First-principles data

Compound, Symmetry, System, experiment, Theory, Atomic volume [Å³ per atom]
rock-salt NaF, Fm-3m, -3% biaxial strain in the (111) plane, "unstrained NaF (Fm-3m): volume 12.49 Å³/atom (341 K, diffraction)", DFT (r2SCAN), 11.6
ZnHg2SeTe2, Imm2, at 3 GPa, -, hybrid DFT (HSE06), 29.3
CsIF6, R-3, -, -, DFT-PBEsol, 19.6
alpha-V2O5, -, -, volume 12.65 Å³/atom (diffraction), PET-OMAD-S (machine-learned potential), 12.9
TiZrBa2O6, Fm-3m, -, -, BLYP, 14.5
K2RbErI6, R3, -, -, DFT-PBEsol, 47.5
NiNbSi, P4/nmm, -, -, MACE-MPA-0 (machine-learned potential), 13.8
Sn2CuNiCo, P3m1, +1% biaxial strain in the (11-20) plane, -, DFT-PBEsol, 15.5
YMg2Si2, P4/mmm, -, -, DFT-PBEsol, 19.7
PbHfGe2O8, C2/m, -, -, PET-OMAD-S (machine-learned potential), 11.3
rock-salt InSe, -, -, -, PET-MAD-S 1.6 (machine-learned potential), 25.2
Mo2Ta3, R-3m, -, -, vdW-DF3-opt2, 16.8
SnMgN2, I-42d, +1% uniaxial strain along [100], -, DFT-PBEsol, 14.0
HfSc3Ta4Ga4, I4mm, -, -, DFT-PBEsol, 18.7
LiTaOsPb, F-43m, -, -, DFT (LDA), 15.8
AuV, P4/mmm, -, -, hybrid DFT (HSE06), 15.2
Cs2TeI4, I4/mmm, -, -, hybrid DFT (HSE06), 55.6
MgGeO3, Pmma, -, "MgGeO3 (C2/c): volume 10.88 Å³/atom (293 K, diffraction)", r2SCAN+D3(BJ), 11.1
BiSbTe3, P2/m, -, -, r2SCAN+D3(BJ), 33.9
LuSeF, Cmcm, -, -, DFT-PBEsol, 20.1
RuRh3, Pmmm, -, -, DFT (LDA), 13.2
Y4AsP2Se, P2/m, -0.75% biaxial strain in the (001) plane, -, BEEF-vdW, 23.4
Tl2GeS, I-42d, -, -, BEEF-vdW, 33.2
BaLiOH, P4/nmm, -, -, MACE-MPA-0 (machine-learned potential), 14.9
W2MoPt, Pmmm, -, -, DFT-PBEsol, 15.4
Sn2ScLiO6, R3, -2.4% uniaxial strain along [0001], -, DFT (r2SCAN), 11.3
GaCuMg4, I422, +3% biaxial strain in the (100) plane, -, PET-MAD-S 1.6 (machine-learned potential), 19.4
MoVC, P21/m, -, -, PET-OMat-S (machine-learned potential), 11.8
W5TiTa4, P4/mmm, -, -, DFT (r2SCAN), 16.6
ordered In0.75Al0.25As, R3m, +0.8% uniaxial strain along [11-20], -, r2SCAN+D4, 26.8
MoRuP, P-62m, -, -, rMS-RPBEl, 13.5
Zn3BeTe4, P-43m, +1.5% biaxial strain in the (001) plane, -, MACE-MPA-0 (machine-learned potential), 28.3